DFT results

Q: What does SG4 give for monoclinic Cd2Si2PSb3 (C2)?
A: The average volume per atom is 27.1 Å³ per atom.

Q: What does r2SCAN meta-GGA give for RbInAsH (P3m1)?
A: The E_form is -0.45 eV atom⁻¹.

Q: What does PET-OMat-S (machine-learned potential) give for Ba2PdAuP2 (Amm2)?
A: The average volume per atom is 25.7 Å³ per atom.

Q: What does RS-DDH give for trigonal ordered Hg0.125Zn0.875Se (P3m1)?
A: The calculated band gap Eg is 1.39 eV.

Task: estimate the WC result for tetragonal Sr2MgCrO6 (I4/m) (remark: doubtful: it includes the strain energy of another functional's geometry).
Answer: E_form -2.48 eV atom⁻¹

Q: What does r²SCAN+D3(BJ) give for rhombohedral RbNa2As (R-3m)?
A: The calculated Eg^dir is 0.415 eV.

Q: What does TM give for orthorhombic MgFe2O3 (Immm)?
A: The average DOS within approximately ±0.4 eV of the Fermi level is 0.427 states/eV per atom, the spin polarisation in the vicinity of the Fermi level is -93.80 % and the maximum site-projected spin moment is 3.599 μ_B.

Q: What does HSE06 hybrid DFT give for Hf2MoIn (P4/mmm)?
A: The Debye temperature ΘD from the average sound velocity is 278.6 K.

Task: estimate the r2SCAN meta-GGA result for trigonal Zr4In2BN (P-3m1).
Answer: average DOS within approximately ±0.2 eV of the Fermi level 0.381 states/eV per atom

Task: estimate the DFT-LDA result for trigonal NbHf5C6 (P-3m1) (remark: doubtful: it includes the strain energy of another functional's geometry).
Answer: E_form -1.01 eV atom⁻¹

Q: What does r2SCAN meta-GGA give for cubic ScNi5 (F-43m) (+1.6% biaxial strain in the (111) plane)?
A: The average DOS within approximately ±0.2 eV of the Fermi level is 1.346 states/eV per atom, the strain energy is 6.262 meV/atom and the average in-plane normal stress (+ tensile, − compressive) is 4.940 GPa.

Q: What does RPA@r²SCAN give for Ti2V3Cr (R-3m)?
A: The E_form is 0.04 eV atom⁻¹.

Task: estimate the SevenNet-l3i5+D3(BJ) (machine-learned potential) result for B2Se2ClF (Amm2).
Answer: Hill shear modulus 6.73 GPa, E_Hill 17.58 GPa, ω_max(Γ) of the simulation cell 1219 1/cm and VRH Poisson's ratio 0.306

Task: estimate the HLE16 result for cubic Na3TeF (Pm-3m) (at 2 GPa).
Answer: calculated band gap Eg 3.83 eV

Q: What does DFT (PBEsol) give for monoclinic MgBe3H4F4 (C2) (remark: doubtful)?
A: The harmonic mean of the directional hole effective masses is 3.743 m0.

Q: What does PET-OMat-S (machine-learned potential) give for VW2Mo5 (I4/mmm)?
A: The minimum optical phonon frequency ω_min at the Γ point (imaginary modes negative) is 137.1 1/cm.

Q: What does MACE-MPA-0 (machine-learned potential) give for rhombohedral MgInAlO4 (R3m) (remark: without LO-TO splitting)?
A: The highest optical phonon frequency at Γ is 670 1/cm.

Task: estimate the LAK result for Sc3Pt2Al (Immm).
Answer: calculated band gap Eg 0.00 eV

Task: estimate the BEEF-vdW result for monoclinic TlHfS2Cl (P2_1/m).
Answer: E_form -1.44 eV atom⁻¹

Task: estimate the r²SCAN+rVV10 result for CuAsS (Pmn21).
Answer: average volume per atom 17.0 Å³ per atom
As measured, CuAsS (Pnma) has a volume of 19.35 Å³/atom (298 K, diffraction).

Task: estimate the DFT (PBEsol) result for Cs3HF2 (P-3m1) (remark: doubtful).
Answer: harmonic mean of the directional hole effective masses 7.585 m0

Task: estimate the HSE06 hybrid DFT result for AgCu2Sn4 (R-3m).
Answer: average volume per atom 21.6 Å³ per atom

Task: estimate the HISS result for monoclinic TaNb5C3 (Cm).
Answer: average DOS within approximately ±0.4 eV of the Fermi level 0.305 states/eV per atom and Nb2C–Ta2C mixing energy (P-31m endmembers as reference) -1.964 meV/atom

Q: What does PBE0 give for tetragonal BaSrZnN2 (I4mm)?
A: The calculated Eg^dir is 2.236 eV.